Computed values

Re4Se5Te3 [P3m1] by PBE+D3(BJ) -> volumetric mass density 10.10 g/cm³, average nearest-neighbour interatomic distance 2.584 angstrom, cell parameter a 3.340 angstrom, unit-cell parameter c 25.92 angstrom, avg. NN distance at the Re site (6 neighbors) 2.595 angstrom
C [Fd-3m], +3% biaxial strain in the (110) plane, other dimensions held by PBEsol+D3(BJ) -> minimum optical phonon frequency ω_min at the Γ point (imaginary modes negative) 1207 cm⁻¹
baddeleyite-type NbNO [P21/c], +1.5% biaxial strain in the (001) plane by r2SCAN+rVV10 (remark: doubtful) -> harmonic mean of the directional hole effective masses 1.192 m_0
PtCu3 [Fm-3m] by WC -> DOS near EF (about ±0.2 eV) 0.327 states/eV per atom, Fermi velocity averaged over the Fermi surface 7.554 10⁵ m/s
Fe2Rb2CsF7 [I4/mmm] by PBE+U -> atomic volume 17.5 Å³ per atom
NiCo2Fe3 [Cmmm] by WC -> DOS near EF (about ±0.2 eV) 0.964 states/eV per atom, electron spin polarization in an energy window around EF -69.68 %, largest single-site spin moment (m_max) 2.822 Bohr magnetons
WGeSi [I4mm], +0.75% biaxial strain in the (001) plane by PBE (remark: without LO-TO splitting) -> highest optical phonon frequency at Γ 357 cm⁻¹
Zn6MgO7 [R3m], +3% biaxial strain in the (0001) plane, other dimensions held by PBEsol -> average nearest-neighbour interatomic distance 2.004 angstrom, shortest Mg nearest-neighbour distance 2.010 angstrom, longest Mg–neighbour distance in the first coordination sphere 2.010 angstrom
SiSn [P6_3mc], +1% biaxial strain in the (0001) plane, other dimensions held by PBE -> average nearest-neighbour interatomic distance 2.642 angstrom, shortest Si nearest-neighbour distance 2.642 angstrom, longest Si–neighbour distance in the first coordination sphere 2.646 angstrom
NbK6PSe8 [R3] by PET-MAD-S 1.6 (machine-learned potential) -> bulk modulus B 17 GPa
NaSnN [P63mc] by GW (G0W0@LDA) -> calculated smallest direct gap 1.974 eV
Cu3Co5 [P-6m2] by EAM (force field) -> arithmetic mean of the Voigt and Reuss shear moduli 57.71 GPa, Hill-averaged Young's modulus 154.0 GPa, stiffness matrix element C11 242.9 GPa, stiffness matrix element C12 134.4 GPa, stiffness matrix element C13 89.55 GPa, stiffness matrix element C33 277.4 GPa
PtPd [P-3m1] by PBE -> (ρλ)_ab 3.946 10⁻¹⁶ Ω m², product of resistivity and electron mean free path along the c direction 6.080 10⁻¹⁶ Ω m²
PbSb2O6 [P-31m], +0.8% biaxial strain in the (10-10) plane by PBEsol -> conduction-band effective mass 0.40 m_0
Li3SnC2 [Imm2] by PET-MAD-S 1.6 (machine-learned potential) (remark: without LO-TO splitting) -> highest optical phonon frequency at Γ 1904 cm⁻¹
CuGeSb2Te5 [P3m1] by r²SCAN (remark: doubtful: it includes the strain energy of another functional's geometry) -> formation enthalpy -0.05 eV per atom
Si5GeN8 [Pm], +3% biaxial strain in the (001) plane, other dimensions held by r²SCAN -> harmonic mean of the directional hole effective masses 1.060 m_0, avg. in-plane stress (+ = tension) 15.58 GPa
TaHf2GeO8 [Pmm2] by PBEsol -> cell parameter a 3.512 angstrom, unit-cell edge length b 3.518 angstrom, unit-cell parameter c 10.36 angstrom, volumetric mass density 9.578 g/cm³, average nearest-neighbour interatomic distance 2.005 angstrom, shortest O nearest-neighbour distance 1.938 angstrom
Nb4Ta2C3 [P-3m1], -0.75% uniaxial strain along [1-100] by SevenNet-l3i5 (machine-learned potential) -> atomic volume 14.2 Å³ per atom
Ge5Sn3 [Amm2], at 5 GPa by PBE -> cell parameter a 4.169 angstrom, unit-cell edge length b 8.399 angstrom, unit-cell parameter c 11.96 angstrom, volumetric mass density 5.705 g/cm³, average nearest-neighbour interatomic distance 2.524 angstrom, mean first-shell distance at the Sn site 2.631 angstrom
AgIrRu2 [Pmm2], +0.5% biaxial strain in the (001) plane by PBEsol -> atomic volume 14.4 Å³ per atom
CaF2 [Fm-3m], -1.2% biaxial strain in the (001) plane by PBEsol (remark: without LO-TO splitting) -> highest optical phonon frequency at Γ 334 cm⁻¹; vs measured: unstrained CaF2 (fluorite, Fm-3m): highest zone-centre phonon = 320 cm⁻¹ (Raman spectroscopy)
TiLaO3 [P-3m1] by PBE -> volumetric mass density 5.829 g/cm³, average nearest-neighbour interatomic distance 2.181 angstrom, cell parameter a 3.693 angstrom, unit-cell parameter c 11.32 angstrom, avg. NN distance at the Ti site (4 neighbors) 2.112 angstrom
Zn3CuO4 [C2/m] by LDA -> minimum optical phonon frequency ω_min at the Γ point (imaginary modes negative) 25.59 cm⁻¹
PbS [Fm-3m], on the lattice of PbSe by PBE -> calculated smallest direct gap 0.688 eV; vs measured: unstrained PbS (rocksalt, Fm-3m): smallest direct gap = 0.41 eV (300 K, direct)
Ba2TiTaO6 [P4/mmm], +0.8% uniaxial strain along [001] by r²SCAN -> average transverse strain -0.178 %
Zr2CN [P4/mmm] by LDA -> DOS near EF (about ±0.2 eV) 0.251 states/eV per atom, Fermi velocity averaged over the Fermi surface 7.945 10⁵ m/s, arithmetic mean of the Voigt and Reuss shear moduli 192.4 GPa, Hill-averaged Young's modulus 465.2 GPa, stiffness matrix element C11 512.4 GPa, stiffness matrix element C12 174.4 GPa
2H-WSe2, +1% biaxial strain in the (0001) plane by GFN1-xTB (tight binding) -> atomic volume 19.2 Å³ per atom; vs measured: unstrained WSe2 (P63/mmc): volume = 20.15 Å³/atom (diffraction)
La2TaNbO8 [C2], -2.25% biaxial strain in the (100) plane by HSE06@PBE -> calculated electronic band gap 5.72 eV
MoZrN2 [P-6m2] by PBEsol -> minimum optical phonon frequency ω_min at the Γ point (imaginary modes negative) 134.9 cm⁻¹
1T-PtS2 [P-3m1] by HSE06 -> calculated smallest direct gap 1.623 eV
Fe12Co9Ga2B6 [Fm-3m] by PBE -> net spin moment 1.13 μ_B/atom